Calculated properties

scandium(III) sulfide (Fddd, no. 70) by an optimally tuned hybrid -> calculated energy band gap 2.37 eV; vs expt.: band gap = 2.53 eV (powder, diffuse reflection spectroscopy)
BiGaHf2Ti4O16 (P2/c, no. 13) by r2SCAN+rVV10 -> modulus of rigidity 86 GPa, E-modulus 226 GPa
Cu2HfI6 (P21/c) by r2SCAN+D4 -> magnetization M 0.00 Bohr magnetons per atom
Cu2WTe4 (I-43m, no. 217), neutral Cu vacancy, Cu-rich regime by r²SCAN -> formation energy 1.11 eV
Sr8Bi3SbTe2 (C2, no. 5) by r2SCAN+rVV10 -> incompressibility 34 GPa
Sc8C4S2IBr (Pmm2, no. 25) by r²SCAN -> weighted surface energy of the Wulff shape 0.35 J m⁻², Wulff area fraction of the main facet family 80 %, equilibrium morphology flatness 7.59, elongation of the equilibrium crystal shape 1.02, sphericity Ψ of the equilibrium particle shape 0.51, nanoparticle formation energy (size 5 nm) -1.210 eV per atom
MgGaBO4 (Imma), (011) surface by r²SCAN -> surface energy 0.26 J m⁻²
BaSr4O5 (R3m, no. 160) by r²SCAN -> ΔHf -2.90 eV per atom
La15Cu16AlO48 (Cm, no. 8) by r2SCAN+U -> crystal density 7.00 g/cm³, signed distance to the hull of all other phases (positive above) 53 meV/atom
CaY2MgAl2Hf2O12 (I-42d, no. 122) by r²SCAN -> calculated direct gap Eg^dir 5.55 eV
Ag8Mn7ThF48 (P-1, no. 2) by r2SCAN+U -> crystal density 4.69 g/cm³, signed distance to the hull of all other phases (positive above) 22 meV/atom
Zn6In5GaAs6Te6 (Pmm2, no. 25), (1 0 0) surface by r2SCAN+rVV10 -> surface energy 0.62 J m⁻²
NaNd2FeO6 (P2_1/c, no. 14) by r2SCAN+U -> incompressibility 125 GPa
Ba10As2Se7 (P2_1/c, no. 14) by r²SCAN -> V/N 37.9 Å^3/atom
Ag2ZnSiTe4 (I-4) by HSE06 -> ΔHf -0.30 eV per atom
Fe2IrAl2 (I4/mmm, no. 139), (1 0 5) surface by r²SCAN -> electron work function 4.71 eV